{"formula": "CaMg2AsN", "sg": "P4/mmm", "xc": "r2SCAN shifted to the HSE06 gap", "refractive index at long wavelengths": 3.16, "electronic permittivity": 10.0, "refractive index at 589 nm": 3.29, "birefringence at long wavelengths": 0.420, "birefringence at 589 nm": 0.180, "onset of direct absorption at 1 per μm [eV]": 0.71}
{"formula": "Bi₁₀O₂₄Se₃", "sg": "C2, no. 5", "xc": "r2SCAN shifted to the HSE06 gap + spin-orbit coupling", "refractive index at long wavelengths": 2.20, "electronic permittivity": 4.84, "refractive index at 589 nm": 2.29, "birefringence at long wavelengths": 0.093, "birefringence at 589 nm": 0.113, "Abbe number": 19}
{"formula": "BaO₆SbSrY", "sg": "P222, no. 16", "xc": "r2SCAN shifted to the HSE06 gap", "refractive index at long wavelengths": 1.90, "electronic permittivity": 3.61, "refractive index at 589 nm": 1.93, "birefringence at long wavelengths": 0.003, "birefringence at 589 nm": 0.003, "Abbe number": 47}
{"formula": "C12H12AgK5N2O22S4", "sg": "P-1", "xc": "r2SCAN+rVV10 shifted to the HSE06 gap", "refractive index at long wavelengths": 1.77, "electronic permittivity": 3.14, "refractive index at 589 nm": 1.87, "birefringence at long wavelengths": 0.323, "birefringence at 589 nm": 0.483, "Abbe number": 6.2}
{"formula": "B-type Ho₂O₇Si₂", "xc": "r2SCAN shifted to the HSE06 gap", "refractive index at long wavelengths": 1.77, "electronic permittivity": 3.14, "refractive index at 589 nm": 1.79, "birefringence at long wavelengths": 0.028, "birefringence at 589 nm": 0.029, "Abbe number": 66}
{"formula": "YAlSe3", "sg": "Cm", "xc": "r2SCAN+rVV10 shifted to the HSE06 gap", "refractive index at long wavelengths": 2.50, "electronic permittivity": 6.24, "refractive index at 589 nm": 2.74, "birefringence at long wavelengths": 0.061, "birefringence at 589 nm": 0.106, "onset of direct absorption at 1 per μm [eV]": 2.27}
{"formula": "Cs₂Pb₂Te₆U", "sg": "C2/m, no. 12", "xc": "r2SCAN shifted to the HSE06 gap + spin-orbit coupling", "refractive index at long wavelengths": 2.88, "electronic permittivity": 8.31, "refractive index at 589 nm": 3.22, "birefringence at long wavelengths": 0.582, "birefringence at 589 nm": 0.625, "onset of direct absorption at 1 per μm [eV]": 1.32}
{"formula": "AgNiP4O12", "sg": "C2/c", "xc": "r2SCAN+U shifted to the HSE06 gap", "refractive index at long wavelengths": 1.72, "electronic permittivity": 2.95, "refractive index at 589 nm": 1.80, "birefringence at long wavelengths": 0.123, "birefringence at 589 nm": 0.198, "onset of direct absorption at 1 per μm [eV]": 2.41}
{"formula": "Ag2GaCrF8", "sg": "Cmmm", "xc": "r2SCAN+U shifted to the HSE06 gap", "refractive index at long wavelengths": 1.58, "electronic permittivity": 2.51, "refractive index at 589 nm": 1.60, "birefringence at long wavelengths": 0.077, "birefringence at 589 nm": 0.087, "Abbe number": 40}
{"formula": "Cl₆CsNaZr", "sg": "P3̄1c, no. 163", "xc": "r2SCAN+rVV10 shifted to the HSE06 gap", "refractive index at long wavelengths": 1.65, "electronic permittivity": 2.74, "refractive index at 589 nm": 1.69, "birefringence at long wavelengths": 0.006, "birefringence at 589 nm": 0.006, "Abbe number": 29}
{"formula": "Cl₃CsCu", "sg": "C2/m, no. 12", "xc": "r2SCAN+rVV10 shifted to the HSE06 gap", "refractive index at long wavelengths": 1.82, "electronic permittivity": 3.32, "refractive index at 589 nm": 1.90, "birefringence at long wavelengths": 0.110, "birefringence at 589 nm": 0.151, "onset of direct absorption at 1 per μm [eV]": 2.56, "expt.": "Cl3CsCu (P6122): refractive index 1.75 (powder, at 589 nm, in the basal plane, grain immersion)"}
{"formula": "BaO₇P₂Sr", "sg": "Pnma, no. 62", "xc": "r2SCAN shifted to the HSE06 gap", "refractive index at long wavelengths": 1.61, "electronic permittivity": 2.59, "refractive index at 589 nm": 1.62, "birefringence at long wavelengths": 0.002, "birefringence at 589 nm": 0.002, "Abbe number": 76}
{"formula": "Ca₂Ge₃O₈", "sg": "C2/m, no. 12", "xc": "r2SCAN shifted to the HSE06 gap", "refractive index at long wavelengths": 1.81, "electronic permittivity": 3.27, "refractive index at 589 nm": 1.83, "birefringence at long wavelengths": 0.030, "birefringence at 589 nm": 0.031, "Abbe number": 54}
{"formula": "BK₂NaO₃", "sg": "C2, no. 5", "xc": "r2SCAN shifted to the HSE06 gap", "refractive index at long wavelengths": 1.55, "electronic permittivity": 2.40, "refractive index at 589 nm": 1.56, "birefringence at long wavelengths": 0.040, "birefringence at 589 nm": 0.044, "Abbe number": 50}
{"formula": "H₇LiMg₂Ru", "sg": "P6₃/mmc, no. 194", "xc": "r2SCAN shifted to the HSE06 gap", "refractive index at long wavelengths": 1.98, "electronic permittivity": 3.93, "refractive index at 589 nm": 2.03, "birefringence at long wavelengths": 0.095, "birefringence at 589 nm": 0.106, "Abbe number": 31}
{"formula": "C₁₁H₁₈F₃NO₃", "sg": "P2₁/m, no. 11", "xc": "r2SCAN+rVV10 shifted to the HSE06 gap", "refractive index at long wavelengths": 1.53, "electronic permittivity": 2.34, "refractive index at 589 nm": 1.54, "birefringence at long wavelengths": 0.071, "birefringence at 589 nm": 0.076, "Abbe number": 69}